Calculated properties

With DFT-r2SCAN, we obtain for Ti2Nb2CN3 in No. 47 (+1% uniaxial strain along [010]) a calculated energy band gap of 0.00 eV.
With GFN1-xTB (tight binding), we obtain for γ-CuBr (+3% biaxial strain in the (001) plane, other dimensions held) a calculated energy band gap of 2.12 eV. Experimentally, unstrained CuBr (γ, F-43m) has a band gap of 3.08 eV (0 K, direct).
Calculations on TiWS2Te2 in No. 156 with r2SCAN+D3(BJ) yield a calculated energy band gap of 0.00 eV.
With DFT (LDA), we obtain for HfAg in P4/nmm a density of states within about 0.2 eV of the Fermi energy of 0.538 states/eV per atom and a Fermi velocity averaged over the Fermi surface of 4.923 10⁵ m/s.
Calculations on Ba2TiSnO6 in No. 123 with DFT-PBEsol yield a volume per atom of 13.3 Å³/atom.
With SevenNet-0 (machine-learned potential), we obtain for CoPtNi3Al3 in Pm a bulk modulus B of 170 GPa.
Calculations on Ag3FeP2O8 in No. 12 with PBE+U yield a magnetization M of 0.00 μ_B/atom.
Calculations on wurtzite GaN (+1.5% biaxial strain in the (0001) plane) with Tersoff (force field) yield an energy relative to the unstrained structure of 6.603 meV per atom and an average in-plane stress (tensile positive) of 6.091 GPa.
Calculations on Co3NiB2 in No. 42 with DFT-PBEsol yield a magnetization M of 0.44 μ_B/atom.
With PBEsol+SOC, we obtain for ordered In0.5Al0.5Sb in No. 8 (+1% biaxial strain in the (100) plane, other dimensions held) a density of states within about 0.2 eV of the Fermi energy of 0.453 states/eV per atom.
With DFT-PBEsol, we obtain for Cs2PbMgBr6 in No. 123 a formation enthalpy of -1.56 eV atom⁻¹.
Calculations on Ta2TiC3 in No. 164 (-2.25% biaxial strain in the (11-20) plane) with SevenNet-l3i5 (machine-learned potential) yield a volume per atom of 10.6 Å³/atom.
With DFT-PBEsol, we obtain for SnGe3Si2N8 in No. 6 (+0.8% uniaxial strain along [010]) an a of 7.957 angstrom, a unit-cell edge length b of 3.097 angstrom, a lattice parameter c of 8.065 angstrom, a mass density of 4.844 g/cm3, a mean distance to the closest neighbouring atom of 1.801 angstrom and a shortest N–neighbor distance in the first coordination shell of 1.707 angstrom.
With PET-OMAD-S (machine-learned potential), we obtain for a 2D sheet of MgPbO2 (+1.5% biaxial strain in its plane) an energy relative to the unstrained structure of 4.823 meV per atom and a mean in-plane stress (σxx + σyy)/2 (negative in compression) of 1.273 N/m.
Calculations on Pb4S2SeTe in No. 160 with MACE-MPA-0 (machine-learned potential) yield a formation enthalpy of -0.51 eV atom⁻¹.
With DFT-HSE06, we obtain for 1T-SnSSe a calculated energy band gap of 1.45 eV. In the lab, SnSSe (alloy, P-3m1) shows a band gap of 1.59 eV (nanostructure, diffuse reflectance).
Calculations on Ni2GeO4F2 in No. 62 with CHGNet 0.3.0 (machine-learned potential) yield a bulk modulus B of 51 GPa.
With PBE+U, we obtain for RbTmCoF6 in No. 74 an a of 7.608 angstrom, a unit-cell edge length b of 8.029 angstrom and a lattice parameter c of 11.11 angstrom.
Calculations on Ru2PtCuAl2 in No. 115 with SCAN yield a density of states within about 0.2 eV of the Fermi energy of 0.856 states/eV per atom, a spin polarization near the Fermi level of -26.19 % and a largest on-site spin moment of 0.967 μ_B.
With GFN1-xTB (tight binding), we obtain for InGa5Sc2N8 in No. 111 a volume per atom of 11.9 Å³/atom.
With LDA (VWN), we obtain for NbW in No. 11 (at 12 GPa) a density of states within about 0.2 eV of the Fermi energy of 0.597 states/eV per atom.
With rigid-ion Morse (force field), we obtain for rhombohedral BaTiO3 in R3m (+2.4% biaxial strain in the (0001) plane) (remark: doubtful) a softest optical mode frequency at q = 0 (negative if unstable) of 173.7 1/cm.
Calculations on MgGeN2 in No. 156 (+1% biaxial strain in the (0001) plane) with PBE+D3(BJ) (remark: doubtful: the gap is so narrow that the bands may be crossed or inverted) yield a calculated energy band gap of 0.06 eV. In the lab, MgGeN2 (Pna21) shows a band gap of 4.28 eV (film, optical transmittance).
With HSE03, we obtain for Ba2FeNbO6 in No. 123 (remark: not the ground state) a largest on-site spin moment of 4.206 μ_B.
With PBE+U, we obtain for Gd12Ni6Pb in No. 204 a volume per atom of 25.4 Å³/atom.
With DFT-PBEsol, we obtain for LiAlPCl in R3m a volume per atom of 22.8 Å³/atom.
Calculations on chalcopyrite MgSiAs2 with WC yield an electron band mass of 0.34 m_e.
With PBE+rVV10L, we obtain for VNbO4 in I-4m2 (spins alternating (001) planes) (remark: doubtful: it includes the strain energy of another functional's geometry) an energy difference E − EFM (reference initialized as FM) of 10.80 meV per V atom.
With DFT (LDA), we obtain for MgZnAsCl in P3m1 (at 3 GPa) a volume per atom of 21.2 Å³/atom.
With HSE06@PBE, we obtain for Al4Te2SeS in Pm (+1% biaxial strain in the (100) plane, other dimensions held) a calculated direct gap Eg,dir of 2.103 eV.
Calculations on ScNiB4 in No. 55 with DFT-PBE yield a formation enthalpy of -0.56 eV atom⁻¹.
Calculations on CsH2PO4 in No. 11 with DFT-HSE06 yield a calculated energy band gap of 7.08 eV.